First-principles data

| Formula | Space group | System | Functional | Volume [Å^3/atom] | observed |
|---|---|---|---|---|---|
| LaScW3O12 | P-1, no. 2 | spin-unpolarized | DFT (r2SCAN) | 13.8 | - |
| dicalcium nitride (Ca2N) | Pa-3, no. 205 | - | r²SCAN+rVV10 | 18.9 | Ca2N (R-3m): volume = 24.02 Å³/atom (298 K, diffraction) |
| magnesium ferrite (MgFe2O4) | Cmcm, no. 63 | - | DFT (r2SCAN) | 9.7 | MgFe2O4 (P4122): volume = 9.98 Å³/atom (diffraction) |
| Y2Zr2O6ClF | R3m, no. 160 | - | r²SCAN+rVV10 | 13.4 | - |
| InAl2Sb3 | Cmc21 | - | DFT (r2SCAN) | 31.2 | - |
| KNb2O4 | Pmmn, no. 59 | - | DFT (PBEsol) | 14.3 | - |
| Zr2CO | I4_1/amd, no. 141 | - | DFT (r2SCAN) | 12.6 | - |
| Mg16Cd7SnSe8S16 | Pm | - | HSEsol | 24.3 | - |
| CoAu7Bi6Sb10 | R-3, no. 148 | - | DFT (r2SCAN) | 25.7 | - |
| GdAl22O34 | P-1, no. 2 | - | DFT (r2SCAN) | 10.7 | - |
| Mo2N3 | P6322 | - | DFT (r2SCAN) | 11.0 | - |
| LiInSeS | C2/m, no. 12 | - | r²SCAN+rVV10 | 23.9 | - |